According to r2SCAN, Sc2In3AlN6 (Fmmm) (+0.75% shear strain between [010] and [001]) (remark: doubtful: the k-points may have missed a band edge, or a crossing of bands) has a hole eff. mass (directional harmonic avg.) of 0.591 m_0.
At the PBE level, ScGeSbTe4 (Cmme) shows an average volume per atom of 31 Å³ per atom.
According to LDA, CsCl-type cesium bromide (#221) has an average volume per atom of 35 Å³ per atom.
According to PBEsol, SrBi2TiO6 (R32) has an average volume per atom of 16 Å³ per atom.
At the HSE06@PBE level, Sr2PbZrO6 (P4/mmm) shows a calculated band-gap energy of 1.9 eV.
At the PBEsol level, Hg2S6TeZn5 (#160) (-2% biaxial strain parallel to (0001)) shows a strain energy per atom of 7.461 meV/atom and a direction-averaged in-plane stress σip (positive for tension) of -2.433 GPa.
At the PBEsol level, CaF6Sr2 (#71) (+3.6% biaxial strain parallel to (001)) shows a static k value of 10.
At the SevenNet-l3i5 (machine-learned potential) level, ordered GaP0.6As0.4 (#160) shows a lowest zone-center optical phonon frequency (negative if imaginary) of 45.33 cm^-1.
According to HSEsol, IGZO (#160) has a calculated smallest valence-to-conduction band gap at the same k-point of 2.684 eV. Experiment gives InGaZnO4 (R-3m) a band gap of 3.27 eV (powder, optical gap).
According to PBE, YRe2SiC (Cmcm) (at 4 GPa) has a largest Y–ligand distance in the first coordination shell of 2.705 angstrom and a relative volume change of -1.834 %.
At the PBE+U level, RbMgMnF6 (Imma) shows a unit-cell parameter a of 7.209 angstrom, a lattice parameter b of 7.723 angstrom and a lattice constant c of 10.18 angstrom.
At the PBEsol level, Al6As6GaP (#8) shows an average volume per atom of 23 Å³ per atom.